BaSr2MgGe2O8 (P-3m1) by PW91 → computed lowest direct band-gap energy E_dir 3.762 eV
Cd₃S₂Se (P3m1, No. 156) by r2SCAN → computed lowest direct band-gap energy E_dir 1.079 eV
KNaO (F-43m) by HSE06 → computed lowest direct band-gap energy E_dir 3.224 eV
LiAsO₃ (R3m, No. 160) by GW (G0W0@PBEsol) → computed lowest direct band-gap energy E_dir 3.321 eV
In₂Ga₂Se₃Te, two-dimensional crystal, both in-plane lattice constants changed by +0.75% by HSE06@PBE → computed lowest direct band-gap energy E_dir 1.830 eV
Ge₂SSe (Pmn2₁, No. 31) by HSE06@PBE → computed lowest direct band-gap energy E_dir 1.689 eV; vs observed: Ge2SSe (alloy, Pnma): smallest direct gap 1.38 eV (polarised absorption and photoreflectance)
AgCuGa₂Se₄ (I-4, No. 82), under 6 GPa by LDA → computed lowest direct band-gap energy E_dir 0.230 eV
BaFCl (P4/nmm, No. 129), under biaxial strain of +2.25% in the (001) plane by HSE06@PBE → computed lowest direct band-gap energy E_dir 6.925 eV
HfO₂ (P3₁21, No. 152) by HSE06@PBE → computed lowest direct band-gap energy E_dir 6.125 eV; vs observed: HfO2 (phase not stated): smallest direct gap 5.9 eV
BiSbSe₃, two-dimensional crystal, both in-plane lattice constants changed by +1.2% by HSE03 → computed lowest direct band-gap energy E_dir 1.331 eV
GeBi₂Sb₂Te₇ (P-3m1, No. 164), under biaxial strain of +3% in the (0001) plane by HSE06@PBE (remark: doubtful: the step to a band edge, which was taken from another method's bands, may not hold here) → computed lowest direct band-gap energy E_dir 0.312 eV
LiZnN (F-43m, No. 216), under biaxial strain of +1.6% in the (110) plane by HSE06@PBE → computed lowest direct band-gap energy E_dir 1.734 eV; vs observed: unstrained LiZnN (F-43m): band gap 1.98 eV (photoacoustic spectroscopy)
CdBiSbTe₄, two-dimensional crystal by PBE → computed lowest direct band-gap energy E_dir 0.842 eV
WMoS₄, two-dimensional crystal, constrained to the WMoSe₄ lattice by PBE0@PBE → computed lowest direct band-gap energy E_dir 2.489 eV
CaPbTi₂O₆ (P4mm, No. 99), +2.4% axial strain along [110] at fixed cross-section by LDA → computed lowest direct band-gap energy E_dir 2.516 eV
Cd₄Te₃Se (P-43m, No. 215), under biaxial strain of -3% in the (111) plane by HSE06@PBE → computed lowest direct band-gap energy E_dir 1.336 eV